Ti2NbHfN4 (space group No. 65) by r²SCAN → mean atomic volume 10.4 Å^3/atom
AuNbTa2 (space group No. 123) by r²SCAN → mean atomic volume 17.8 Å^3/atom
PdHf2H2 (space group No. 139) by OFR2 → mean atomic volume 12.2 Å^3/atom
α-PbO2 (space group No. 60), uniaxial [100] strain of +1% by PET-OMAD-S+D3(BJ) (machine-learned potential) → mean atomic volume 13.4 Å^3/atom [experiment: unstrained PbO2 (Pbcn): volume 13.49 Å³/atom (diffraction)]
AgIr3Ru2 (space group No. 123) by HSE06 → mean atomic volume 14.3 Å^3/atom
SnGe2SiTe8 (space group No. 81) by PBEsol → mean atomic volume 33.4 Å^3/atom
D019 Co3Mo (space group No. 194) by r²SCAN+rVV10 → mean atomic volume 11.2 Å^3/atom [experiment: volume 11.69 Å³/atom (diffraction)]
Ag5Si (space group No. 189) by HSE06 → mean atomic volume 17.1 Å^3/atom
AgY2Cd (space group No. 123), ε_biax = -2.4% in the (001) plane by PBEsol → mean atomic volume 23.8 Å^3/atom
CdNiNb (space group No. 216) by r²SCAN → mean atomic volume 17.6 Å^3/atom
Ga2In5As3Sb4 (space group No. 160) by PBEsol → mean atomic volume 30.2 Å^3/atom
In3GaAs2PSb (space group No. 8) by r²SCAN+rVV10 → mean atomic volume 27.5 Å^3/atom
CrNiF6 (space group No. 148) by HSE06 → mean atomic volume 12.3 Å^3/atom
Mg4SnTe5 (space group Immm) by Hartree-Fock → mean atomic volume 29.9 Å^3/atom
InAg2Ce (space group No. 225) by r²SCAN → mean atomic volume 22.7 Å^3/atom [experiment: volume 22.45 Å³/atom (diffraction)]
GaAlS2Se (space group No. 8) by vdW-DF2 → mean atomic volume 24.7 Å^3/atom